Within PBEsol, Z-phase TaCrN (+1.5% biaxial strain in the (001) plane) is found to have a lowest optical phonon at the zone centre (negative if imaginary) of 104.5 cm⁻¹.
As1 In6 P3 Sb2 (P1) was studied in r²SCAN, where its energy of formation equals -0.3 eV per atom.
Within LDA, Hf3 Rh2 Ti1 (P4/mmm) is found to have a density of states within about 0.2 eV of the Fermi level of 0.873 states/eV per atom.
Ga1 Sb1 was studied in HSE06, where its calculated band gap equals 0.8 eV. In experiments on it, the band gap is 0.72 eV (cubic, 300 K).
Cd6 S7 Zn1 (R3m) was studied in PBEsol, where its volume equals 24 Å³ per atom.
Within SevenNet-0 (machine-learned potential), Ba1 Cu2 Ni1 (R-3m) is found to have a bulk modulus of 56 GPa.
Within PBEsol, P4 Ru6 Y1 (P-6m2) is found to have a lowest optical phonon at the zone centre (negative if imaginary) of 85.52 cm⁻¹, a resistivity from phonons at 300 K (in the basal plane) of 59.55 μΩ cm, a resistivity from phonons at 300 K (along c) of 19.68 μΩ cm, an electron-phonon coupling constant λ of 0.328 and an electrons' mean free path at 300 K of 6.518 nm.
Within HSE06, anti-NiAs-type NbN (-0.8% uniaxial strain along [0001]) is found to have a volume of 10 Å³ per atom. Experiment gives unstrained NbN (P63/mmc) a volume of 10.55 Å³/atom (diffraction).
Ir2 Y3 Zn1 (P4/mmm) (on the lattice of Y3Ir2Au) was studied in PBEsol, where its resistivity at 300 K equals 20 μΩ cm.
In1 Pd6 Sb1 (P-6m2) was studied in PET-OMat-S (machine-learned potential), where its energy of formation equals -0.4 eV per atom.
Cr1 Rh1 (P4/mmm) was studied in OFR2, where its density of states within about 0.2 eV of the Fermi level equals 0.863 states/eV per atom and its mean Fermi velocity equals 4.330 10⁵ m/s.
Within r²SCAN, HfTi2Li3 (P4/mmm) is found to have a volume of 17 Å³ per atom.
Al1 Cr5 (P4/mmm) was studied in PET-OMat-S (machine-learned potential), where its energy of formation equals 0.0 eV per atom.
Within r2SCAN+rVV10, Ge1 O4 Sn3 (Pm) is found to have a calculated band gap of 1.7 eV.
Within r²SCAN, MgAu2Al (Cm) is found to have an energy of formation of -0.5 eV per atom.
Within TASK, Al1 In1 Na2 Se4 (I-4) is found to have a hole mass (harmonic mean over directions) of 0.853 m_e.